compound & space group & case & functional & average volume per atom [A^3/atom] & measured \\
\hline
BaHgSnTe$_4$ & #82 & - & r2SCAN+rVV10 & 37.9 & - \\
RbSmSe$_2$ & #166 & - & r2SCAN+rVV10 & 31.5 & volume 31.26 Å³/atom (153 K, diffraction) \\
K$_2$CoVO$_4$(OH) & #9 & - & r2SCAN+U & 15.4 & - \\
Ni3TeO6 & P1 & - & r2SCAN+U & 10.6 & Ni3TeO6 (R3): volume 10.34 Å³/atom (diffraction) \\
Cs$_2$NaScAs$_2$ & #72 & - & PBE & 34.4 & - \\
BaCuN & #15 & - & r2SCAN+rVV10 & 20.3 & volume 20.67 Å³/atom (diffraction) \\
WO$_3$ & #146 & - & r2SCAN+D4 & 13.2 & WO3 (P21/c): volume 13.24 Å³/atom (diffraction) \\
Na$_2$CdS$_2$ & #14 & - & r2SCAN+rVV10 & 23.0 & - \\
CaPb$_3$S$_4$ & #221 & - & r2SCAN & 25.9 & - \\
LaTe$_3$ & #63 & - & r2SCAN+rVV10 & 32.3 & - \\
Ca$_3$PbH$_2$ & #63 & - & PBE & 22.6 & volume 22.45 Å³/atom (296 K, diffraction) \\
Zr$_2$PtC & #194 & - & r2SCAN & 16.3 & - \\
LiCuGe & #107 & - & r2SCAN & 13.4 & - \\
CsBaAg$_4$ & #191 & spin-unpolarized & r2SCAN & 32.8 & - \\
Lu$_2$Mg$_3$Sn$_3$ & #123 & - & r2SCAN & 25.8 & - \\
Ag$_3$FeCl$_6$ & #14 & - & r2SCAN+rVV10 & 20.6 & - \\
I & C2/m & - & r2SCAN+D3 & 42.2 & I (Cmce): volume 42.63 Å³/atom (diffraction) \\
PrNiTeO$_6$ & #5 & - & r2SCAN & 13.0 & - \\
EuIrSb & #62 & - & r2SCAN & 22.4 & - \\
RbHgCl$_3$ & #194 & - & r2SCAN+rVV10 & 28.7 & - \\
HgSc2Se4 & P-1 & - & r2SCAN+rVV10 & 25.2 & - \\
K$_2$LiV$_3$O$_9$ & #33 & - & r2SCAN+U & 15.5 & - \\
SrCu$_2$Pb$_2$ & #129 & - & r2SCAN & 23.8 & - \\
MoCl$_3$ & #148 & - & r2SCAN+rVV10 & 23.1 & MoCl3 (C2/c): volume 22.32 Å³/atom (diffraction) \\
W$_2$Mo$_2$O$_{11}$Cl$_2$ & #5 & - & r2SCAN+rVV10 & 15.5 & - \\
K2Fe2O(AsO4)2 & P-1 & - & r2SCAN+U & 14.0 & - \\
Cs$_2$Sr$_3$I$_8$ & #166 & - & r2SCAN & 61.9 & - \\
Cs$_2$WO$_4$ & #12 & - & r2SCAN & 23.4 & - \\
LaMn$_2$Al$_2$B & #123 & - & PBE & 16.0 & - \\
antifluorite Na$_2$S & #225 & - & r2SCANh & 23.0 & volume 23.39 Å³/atom (diffraction) \\
ThNi$_4$Hg & #216 & - & r2SCAN & 14.9 & - \\
K$_2$B$_3$H$_{11}$ & #8 & - & PBE & 12.1 & - \\